First-principles data

## alpha-sodium monouranate
HSE06 results
magnetic moment: 0.0 μB/atom

## CrB-type ScGa
r2SCAN results
modulus of elasticity in shear: 52 GPa
Young's modulus E: 129 GPa

## SrGeSe2 (P21/c)
r2SCAN results
magnetic moment: 0.0 μB/atom

## orthorhombic RbDyHgTe3 (Cmcm, no. 63)
r2SCAN results
formation energy: -1.2 eV/atom

## monoclinic RbBaVS4 (P21/m, no. 11)
evGW0 from r2SCAN results
evGW0 direct band gap: 3.51 eV

## Al2S3 (Cc), (010) surface
r2SCAN results
surface energy per unit area: 0.5 J m-2

## YGaS3 (Ama2)
HSE06 results
calculated band-gap energy: 2.8 eV

## tetragonal Ca2MnSi2O7(101) slab (P-421m, no. 113)
r2SCAN results
surface energy per unit area: 1.1 J m-2

## tetragonal Sr3AlHO4(101) slab (I4/mcm, no. 140)
r2SCAN results
surface energy per unit area: 0.9 J m-2

## tetragonal Sr3GeO5 (I4cm, no. 108)
an estimate of Ce³⁺'s light (r2SCAN+U ΔSCF and a learned potential's force constants) results
Ce(III) luminescence Stokes shift (est.): 0.45 eV
predicted full width at half maximum of each of the two Ce³⁺ emission sub-bands at 300 K: 272 meV

## trigonal Ge4TeSe3 (P3m1, no. 156)
r2SCAN+rVV10 results
bulk modulus K: 32 GPa
expt.: Ge4TeSe3 (alloy, P63mc): bulk modulus 20 GPa (synchrotron powder XRD in a diamond anvil cell)

## orthorhombic Mn3(BO3)2 (manganese orthoborate) (Pnnm, no. 58)
r2SCAN+U results
mass per unit volume: 4.07 g/cc
E_compound − E_competing phases: -12 meV atom⁻¹
expt.: density 3.98 g/cm³ (jimboite, measured specific gravity)

## hexagonal Sc4AlN3(10-12) slab (P63/mmc, no. 194)
r2SCAN+rVV10 results
work function Φ: 3.1 eV

## orthorhombic indium(II) sulfide
HSE06 results
calculated band-gap energy: 1.5 eV
expt.: band gap 1.9 eV (single crystal, 300 K, optical measurements)

## rhombohedral Li2Mg3Si2 (R3m, no. 160)
r2SCAN+rVV10 results
bulk modulus K: 52 GPa

## monoclinic Sr3MgSi2O8 (tristrontium magnesium disilicate) (C2/c, no. 15), (310) facet
r2SCAN results
valence band maximum below the vacuum level: 6.0 eV

## monoclinic C6O10N10F2 (P21/c, no. 14)
r2SCAN+rVV10 results
bulk modulus K: 13 GPa

## tetragonal ZrNb2(001) slab (I4/mmm, no. 139)
r2SCAN results
F adsorption energy (r2SCAN): -2.525 eV

## CuCdGaS3 (Cm)
HSE06 results
calculated Eg^dir: 1.41 eV
mass per unit volume: 4.51 g/cc
E_compound − E_competing phases: 29 meV atom⁻¹

## wurtsalt ZnZrN2 (P3m1, no. 156)
SCAN results
mass per unit volume: 6.26 g/cc

## tetragonal CaMn4Al8(101) slab (I4/mmm, no. 139)
r2SCAN results
surface energy per unit area: 1.5 J m-2

## Ru (Fm-3m), (110) surface
r2SCAN results
surface energy per unit area: 3.0 J m-2

## WC-type molybdenum mononitride (P-6m2, no. 187), neutral nitrogen vacancy defect
r2SCAN with the RPA's correction results
nitrogen vacancy energy E_vac with the random-phase approximation (RPA) correction: -0.07 eV

## Bi6TeO12 (R-3), (11-20) surface
r2SCAN results
valence band maximum below the vacuum level: 5.3 eV

## cubic Y12Ni6Tl (Im-3, no. 204)
r2SCAN results
mean E_vac for a set of vacancies: 1.66 eV

## hexagonal HfTiAl (P63/mmc, no. 194)
r2SCAN results
formation energy: -0.3 eV/atom

## double perovskite calcium magnesium tungstate
an optimally tuned hybrid with spin-orbit coupling results
calculated band-gap energy: 5.6 eV

## monoclinic Ag2In2Te3S (C2, no. 5)
r2SCAN results
magnetic moment: 0.0 μB/atom

## orthorhombic Ti2Ge3Si (C2221, no. 20), dilute V impurity
r2SCAN results
enthalpy of dissolution per V atom: -0.63 eV
enthalpy of solution of V at saturation: 0.39 eV
change in supercell volume due to one V atom: -4.4 Å^3

## wurtzite zinc monoxide (P63mc, no. 186), substitutional nitrogen impurity at the oxygen site
the study of a defect (r2SCAN, along one configuration coordinate) results
FWHM of the defect emission band at 300 K: 0.38 eV
total Huang-Rhys (HR) factor of the defect centre: 8.9

## trigonal Rb2In4O7 (P-31m, no. 162)
r2SCAN results
formation energy: -1.8 eV/atom

## triclinic Ca4Ti4O11 (P1, no. 1)
r2SCAN+U results
remark: the crystal is unstable
O2 release energy: 7.23 eV per molecule